First-principles data

- GeSb2Se4, sheet: rev-vdW-DF2 (remark: doubtful: the gap is so narrow that the bands may be crossed or inverted) computed smallest direct gap 0.406 eV
- AlB₂N₃ (Cmc2₁, No. 36): HSE06@PBE computed smallest direct gap 6.119 eV
- ordered Zr₀.₅Hf₀.₅O₂ (C2, No. 5): HSE03 computed smallest direct gap 5.783 eV
- K₂LiBiCl₆ (P4/mmm, No. 123): r²SCAN computed smallest direct gap 1.885 eV
- ordered Cd₀.₅Zn₀.₅S₀.₇₅Se₀.₂₅ (P3m1, No. 156), -1.5% biaxial strain in the (0001) plane: HSE06@PBE computed smallest direct gap 1.635 eV
- Cd₄Mg₂S₃Se₃ (P3m1, No. 156): GGA-PBEsol computed smallest direct gap 1.089 eV
- 4H-silicon carbide: GGA-PBE computed smallest direct gap 3.349 eV [experimental value: SiC (3C, F-43m): smallest direct gap 6.0 eV (298 K)]
- zinc-blende GeC (F-43m): GW (G0W0 from PBE) computed smallest direct gap 3.885 eV
- barium disulfide (Cmmm, No. 65): PBE0 computed smallest direct gap 3.246 eV
- CuPt-type In₀.₅Ga₀.₅P, +2% biaxial strain in the (0001) plane, other dimensions held: DFT-LDA computed smallest direct gap 0.440 eV [experimental value: unstrained In0.5Ga0.5P (R3m): band gap 1.8 eV (spontaneously ordered sample, approximate value)]
- tetragonal hafnium oxide, +1.5% biaxial strain in the (001) plane, other dimensions held: r²SCAN computed smallest direct gap 4.697 eV [experimental value: unstrained HfO2 (monoclinic, P21/c): smallest direct gap 5.61 eV (powder, 300 K, diffuse reflectance)]
- ordered GaP₀.₅As₀.₅ (Pmn2₁, No. 31), -2% biaxial strain in the (001) plane: r²SCAN computed smallest direct gap 1.683 eV [experimental value: GaP0.5As0.5 (alloy, F-43m): smallest direct gap 2.04 eV (polycrystal, 1e+17 carriers per cm³, 300 K, electroreflectance)]